DFT results

Within r2SCAN+rVV10, chalcopyrite TlAgSe₂ is found to have an average volume per atom of 28.7 Å³ per atom. When TlAgSe2 (P-31m) is measured, the volume is 28.01 Å³/atom (diffraction).